Volume, by material and method

YbTe (Fm-3m). In the lab it is 32.31 Å³/atom (diffraction) and 32.25 Å³/atom (diffraction). Calculations give 29.2 Å³/atom with DFT (PBEsol), 32.77 Å³/atom with hybrid DFT (HSE06) and 31.27 Å³/atom with DFT (PBE).

orthorhombic LaFeO3 (Pnma). Measurements give 12.14 Å³/atom (275 K, diffraction), 12.10 Å³/atom (50 K, diffraction) and 12.11 Å³/atom (diffraction). Calculations give 12.39 Å³/atom with DFT (PBE), 11.14 Å³/atom with DFT (PBEsol) and 10.72 Å³/atom with DFT (LDA).

LiCo2P3O10 (P21/m). In the lab it is 10.77 Å³/atom (293 K, diffraction) and 11.24 Å³/atom (298 K, diffraction). Calculations give 10.87 Å³/atom with r2SCAN+U.

C3H6O (P21/c). Measurements give 8.91 Å³/atom (100 K, diffraction). Calculations give 8.16 Å³/atom with r2SCAN+D3(BJ), 8.144 Å³/atom with rVV10 and 8.055 Å³/atom with r2SCAN+rVV10.